1. ordered W$_{0.5}$Mo$_{0.5}$O$_{3}$ [Fm$\bar{3}$m]: PET-OMAD-S (machine-learned potential) lowest zone-center optical phonon frequency (negative if imaginary) -239.7 cm⁻¹
2. Al$_{2}$B$_{2}$N$_{3}$As [Amm2]: MACE-MPA-0 (machine-learned potential) lowest zone-center optical phonon frequency (negative if imaginary) 83.39 cm⁻¹
3. tin dioxide (SnO$_{2}$) [P6$_{2}$22]: PBE lowest zone-center optical phonon frequency (negative if imaginary) -90.25 cm⁻¹, ⟨ε$_{∞}$⟩ 3.117 [measured: SnO2 (P42/mnm): electronic permittivity = 4.05 (average over crystal directions)]
4. TlScF4 [P4/mmm]: PET-MAD-S 1.6 (machine-learned potential) lowest zone-center optical phonon frequency (negative if imaginary) -53.56 cm⁻¹
5. NbSi$_{5}$C$_{6}$ [P3m1]: PET-OMat-S (machine-learned potential) lowest zone-center optical phonon frequency (negative if imaginary) 57.47 cm⁻¹
6. ordered Hf$_{0.5}$Zr$_{0.5}$ [P$\bar{6}$m2]: PBE lowest zone-center optical phonon frequency (negative if imaginary) 83.99 cm⁻¹
7. WPN$_{3}$ [Amm2]: MACE-MPA-0 (machine-learned potential) lowest zone-center optical phonon frequency (negative if imaginary) 68.50 cm⁻¹
8. WMo4C5 [Amm2]: MACE-MPA-0 (machine-learned potential) lowest zone-center optical phonon frequency (negative if imaginary) 126.1 cm⁻¹
9. ordered GaP$_{0.5}$As$_{0.5}$ [P3m1]: PBEsol lowest zone-center optical phonon frequency (negative if imaginary) 64.76 cm⁻¹
10. Mg$_{3}$Zn$_{2}$CdSe$_{6}$ [P31m]: PBEsol lowest zone-center optical phonon frequency (negative if imaginary) 45.75 cm⁻¹, ⟨ε$_{∞}$⟩ 6.006, directionally averaged long-wavelength refractive index 2.451
11. D03-ordered triiron aluminide, 5 GPa: PET-OMat-S (machine-learned potential) lowest zone-center optical phonon frequency (negative if imaginary) 225.9 cm⁻¹
12. Zr$_{2}$HfO$_{6}$ [P$\bar{3}$m1], 10 GPa: MACE-MPA-0 (machine-learned potential) lowest zone-center optical phonon frequency (negative if imaginary) 96.16 cm⁻¹
13. ordered GaTe$_{0.25}$Se$_{0.75}$ [P3m1], -2.4% strain applied along the [11$\bar{2}$0] axis: PBE+D3(BJ) lowest zone-center optical phonon frequency (negative if imaginary) 18.07 cm⁻¹
14. Pt3Te2, sheet: PBE lowest zone-center optical phonon frequency (negative if imaginary) -25.22 cm⁻¹
15. SrAu$_{2}$ [P6/mmm], ε$_{biax}$ = -1.5% in the (0001) plane: PBE lowest zone-center optical phonon frequency (negative if imaginary) 42.96 cm⁻¹
16. Ge3Si [P3m1]: PET-OMAD-S (machine-learned potential) lowest zone-center optical phonon frequency (negative if imaginary) 51.14 cm⁻¹